Simulation summary

r²SCAN gives Os₃SiU₂ (P6₃/mmc) a cell volume per atom of 16.9 Å³/atom.

r²SCAN+rVV10 gives CCl₂NNd₃ (Cm) a bulk modulus of 47 GPa.

As measured, O2Th (Fm-3m) has a volume of 14.57 Å³/atom (diffraction). r²SCAN predicts that fluorite O₂Th has a cell volume per atom of 14.7 Å³/atom.

HSE06 gives AuNa₃S₂ (R-3c) a calculated minimum direct band gap of 3.94 eV and a calculated density of 3.88 g/cm3.